AuCu3-type PuPb3: theory against experiment

Volume
- calculated, r²SCAN: 28.75 Å³/atom
- experiment: 27.79 Å³/atom (diffraction)

Density
- calculated, r²SCAN: 12.5 g/cm³
- experiment: 12.86 g/cm³ (probably ordered AuCu3 type, X-ray)